DFT results

| Compound | Space group | Case | Functional | Volume [Å³ per atom] | measured |
|---|---|---|---|---|---|
| Ag2B2SeTe3 | C2, #5 | (001) biaxial strain, ε = +3% | PBEsol | 22.5 | - |
| yuanjiangite (SnAu) | - | ε_[1-100] = +3%, uniaxial | HSE06 | 23.1 | unstrained SnAu (P63/mmc): volume = 22.35 Å³/atom (diffraction) |
| YRhZn | Cmcm | - | BEEF-vdW | 19.4 | - |
| BaN6 | Fddd, #70 | - | PBEsol | 16.9 | - |
| Ga4AlN4Sb | R3m | - | PET-OMAD-S (machine-learned potential) | 14.0 | - |
| CaMgTe2 | R-3m | -2.4% biaxial strain in the (0001) plane | MACE-MPA-0 (machine-learned potential) | 28.5 | - |
| Ca4AsSbO | I4mm, #107 | - | MACE-MPA-0 (machine-learned potential) | 25.0 | - |
| KMgBi | P4/nmm | at 2 GPa | PBEsol | 30.6 | - |